Computed values

[DFT (PBEsol)] Fe5Sn2Si in Cmmm, orthorhombic, uniaxially strained by -1.5% along [010] (remark: not the ground state): atomic volume = 12.5 A^3/atom
[DFT (r2SCAN)] AlBiO3 in C2/m, monoclinic, -1% (001) biaxial strain: absorption edge at α = 10 μm⁻¹ = 3.709 eV, R(589 nm) = 16.75 %, n at 589 nm = 2.385, 589 nm extinction coefficient = 0.000, n at 193 nm = 1.993, 193 nm extinction coefficient = 1.294
[r2SCAN+SOC] HfFeBC in P4/nmm, tetragonal, +4.5% (001) biaxial strain (remark: not the ground state): net spin moment = 0.32 μ_B/atom
[DFT (PBEsol)] LuIrFeB2 in I-4m2: formation energy from the elements = -0.60 eV/atom
[DFT (LDA)] MnF2 in P4/nbm, tetragonal: largest local magnetic moment (spin contribution) = 4.861 μB; vs experiment: MnF2 (rutile, P42/mnm): ordered moment = 5 μB (for Mn)
[DFT (PBEsol)] KLiCdS2 in C2/m, monoclinic: formation energy from the elements = -1.06 eV/atom
[DFT (r2SCAN)] LiAgAl2Se4 in I-4, tetragonal, using the LiAgGa2Se4 cell parameters: shear modulus (VRH average) = 19.50 GPa, Young's modulus (Voigt–Reuss–Hill average) = 51.34 GPa, c11 = 64.89 GPa, c12 = 34.45 GPa, c13 = 39.91 GPa
[PBEsol+D3(BJ)] Cu3InO6 in Cmmm (remark: doubtful: the smearing may have much effect on the result): N(E) within ~0.2 eV of EF = 0.726 states/eV per atom, largest local magnetic moment (spin contribution) = 0.000 μB
[hybrid DFT (HSE06)] CuAg3Cd2Ge2S2Te6 in P1, triclinic: calculated minimum direct band gap = 0.712 eV
[hybrid DFT (HSE06)] thoreaulite (Ta2SnO6), at 10 GPa: lattice constant a = 16.77 Å, b-axis length = 4.792 Å, c-axis length = 5.397 Å, mass density = 8.832 g/cc, avg. NN distance rNN = 1.917 Å, shortest center-to-vertex distance in the Ta coordination polyhedron = 1.860 Å
[DFT (r2SCAN)] Nb2Pt3 in P3m1, at 12 GPa: N(E) within ~0.2 eV of EF = 0.791 states/eV per atom
[MACE-MPA-0 (machine-learned potential)] ZrSc5Ru8In2 in P2/m, monoclinic: formation energy from the elements = -0.44 eV/atom
[DFT (LDA)] O in P4_2/mnm, tetragonal, at 4 GPa: atomic volume = 11.4 A^3/atom
[TASK] Ga4PBi3 in P-43m: R(589 nm) = 36.44 %, n at 589 nm = 3.259, 589 nm extinction coefficient = 1.540, n at 193 nm = 1.175, 193 nm extinction coefficient = 2.290
[DD-RSH-CAM] CdHfN2 in I4_1/amd, tetragonal: calculated minimum direct band gap = 2.638 eV
[MACE-MPA-0 (machine-learned potential)] PdNi3B2 in Fmm2, orthorhombic, uniaxially strained by -1% along [100]: strain energy per atom = 0.717 meV atom⁻¹, uniaxial stress σ (positive in tension) = -2.360 GPa
[DFT (PBEsol)] SrIn2O4 in Ama2, orthorhombic, +0.75% (001) biaxial strain: effective mass of electrons = 0.30 m_0
[hybrid DFT (HSE06)] Nb5Pt2 in I4/mmm, tetragonal: N(E) within ~0.2 eV of EF = 0.717 states/eV per atom
[hybrid DFT (HSE06)] ZrHf2SiC4 in R3m, on the lattice of ZrNb2SiC4: calculated band-gap energy = 0.00 eV
[PET-OMat-S (machine-learned potential)] MnFe4Pd4Ni in P4mm, tetragonal: atomic volume = 13.5 A^3/atom
[RPA@r2SCAN] B4N2PAs in Cm, monoclinic: formation energy from the elements = -0.09 eV/atom
[CAM-B3LYP] Sr3SnS in Pm-3m, cubic: calculated minimum direct band gap = 2.644 eV
[SOGGA] BaPd2Sb2 in C2/m, monoclinic, at 3 GPa: calculated band-gap energy = 0.00 eV
[LAK] In2Sc3AlN6 in Pm, monoclinic: calculated minimum direct band gap = 2.140 eV
[DFT (PBEsol)] cubic LaFeO3 in Pm-3m, cubic: N(E) within ~0.2 eV of EF = 0.497 states/eV per atom, degree of spin polarisation around EF = -64.48 %, largest local magnetic moment (spin contribution) = 2.417 μB; vs experiment: LaFeO3 (orthorhombic perovskite, Pnma): ordered moment = 4.6 μB (for Fe)
[rev-vdW-DF2] Mo4ZrS10 in P-3m1: mass density = 4.842 g/cc, avg. NN distance rNN = 2.453 Å, lattice constant a = 3.303 Å, c-axis length = 28.87 Å, average nearest-neighbor distance at the 6-coordinate Mo site = 2.439 Å
[DFT (r2SCAN)] CaRuFeGe2 in I-4m2, tetragonal: net spin moment = 0.50 μ_B/atom
[DFT (r2SCAN)] In3Se in Imm2: formation energy from the elements = -0.25 eV/atom
[rVV10] C6H10Cl4N4Ni in P-1, triclinic, using the C6H10Cl4N4Pt cell parameters: calculated band-gap energy = 0.83 eV
[DFT (r2SCAN)] TcCuF6 in R-3, rhombohedral, -1.5% (0001) biaxial strain: strain energy per atom = 1.358 meV atom⁻¹, mean in-plane normal stress in the tension-positive convention = -0.882 GPa
[EAM (force field)] Mg3WPd12 in P4/mmm, tetragonal, at 6 GPa: atomic volume = 15.4 A^3/atom
[hybrid DFT (HSE06)] Pb2C in Fm-3m, cubic: atomic volume = 23.2 A^3/atom